First-principles data

ordered Sn₀.₁₂₅Si₀.₈₇₅C (Cm), +0.5% biaxial strain in the (001) plane by DFT (PBEsol) -> hole mass (harmonic mean over directions) 0.651 m_e, energy relative to the unstrained cell 0.837 meV/atom, mean in-plane stress, positive in tension 2.525 GPa
SnSi₃C₂Ge₂ (Pm) by DFT (PBEsol) -> formation energy 0.26 eV/atom
Sn₂Cu₃Ag₃ (Pm) by SevenNet-0 (machine-learned potential) -> bulk modulus 91 GPa
ZnCr2O4 (Fd-3m), +1.2% biaxial strain in the (001) plane by MACE-MPA-0 (machine-learned potential) (remark: not the ground state; without LO-TO splitting) -> highest zone-center phonon frequency 599 cm-1; vs measured: unstrained ZnCr2O4 (cubic spinel, Fd-3m): highest zone-centre phonon = 688 cm⁻¹ (single crystal, 300 K, Raman scattering)
Bi₄NiPd₂Sr₂ (I4/mmm) by DFT (PBE) -> largest spin moment on one atom 0.000 μB
SrSnTe3 (P63/mmc) by PBE+D3(BJ) -> formation energy -0.50 eV/atom
ε-Ti₂N, -1.6% biaxial strain in the (001) plane by GFN1-xTB (tight binding) -> energy relative to the unstrained cell 5.326 meV/atom, mean in-plane stress, positive in tension -4.494 GPa
HfAl₂PbO₆ (R32) by RPBE (remark: doubtful: it includes the strain energy of another functional's geometry) -> formation energy -2.26 eV/atom
SbCrF₇ (P2₁/m) by PBE+U -> volume 14.0 Å³/atom
AlB₃N₂Sb₂ (P3m1) by r2SCAN meta-GGA -> density of states within about 0.2 eV of the Fermi level 0.133 states/eV per atom
ScC2 (P6/mmm), on the lattice of ScB2 by DFT (PBE) -> density of states within about 0.2 eV of the Fermi level 0.508 states/eV per atom, mean Fermi velocity 5.835 10⁵ m/s
GeSi₂N₄ (Pm), +1% uniaxial strain along [100] by DFT (PBE) -> mean electron effective mass 0.40 m_e
hcp Ni (P63/mmc), -1.6% biaxial strain in the (11-20) plane by ADP (force field) (remark: without LO-TO splitting) -> highest zone-center phonon frequency 337 cm-1
2H-GaSb, +3.38% shear strain between [1-100] and [11-20] by PET-MAD-S 1.6 (machine-learned potential) -> energy relative to the unstrained cell 3.129 meV/atom, shear stress 1.063 GPa
ordered Zr₀.₅Ti₀.₅Si₂ (Pmmn), +3% biaxial strain in the (010) plane by SevenNet-0 (machine-learned potential) -> volume 16.2 Å³/atom
La2Pd2Bi (P4/mbm) by DFT (PBEsol) -> bulk modulus 81 GPa
full-Heusler AlFeCo₂ by DFT-LDA -> net magnetic moment 1.24 μB/atom; vs measured: saturation moment per atom = 1.38 μB (at 4.2 or 5 K)
beta-tin Si, +1% biaxial strain in the (001) plane by GFN1-xTB (tight binding) (remark: without LO-TO splitting) -> highest zone-center phonon frequency 282 cm-1; vs measured: unstrained Si (diamond, Fd-3m): highest zone-centre phonon = 519.5 cm⁻¹ (Raman)
TiCu (P-6m2), at 4.5 GPa by WC -> computed band gap 0.00 eV
rock-salt AlAs (Fm-3m) by r2SCAN meta-GGA -> volume 18.2 Å³/atom; vs measured: AlAs (F-43m): volume = 22.67 Å³/atom (diffraction)
CdZnC₂O₆ (R3̄) by HSE06 hybrid DFT -> computed smallest direct gap 6.158 eV
CuMgO₂ (P4/mmm) by PBE+D3(BJ) (remark: without LO-TO splitting) -> highest zone-center phonon frequency 717 cm-1
Hf₂SnZrSi₄O₁₆ (Immm), -3.6% biaxial strain in the (001) plane by DFT (PBE) -> energy relative to the unstrained cell 37.47 meV/atom, mean in-plane stress, positive in tension -16.77 GPa
BaS (Fm3̄m), on the lattice of PbS by HSE06 hybrid DFT -> computed band gap 2.70 eV; vs measured: unstrained BaS (NaCl type, Fm-3m): band gap = 3.81 eV (single crystal, 2 K, indirect, X conduction band to Γ valence band)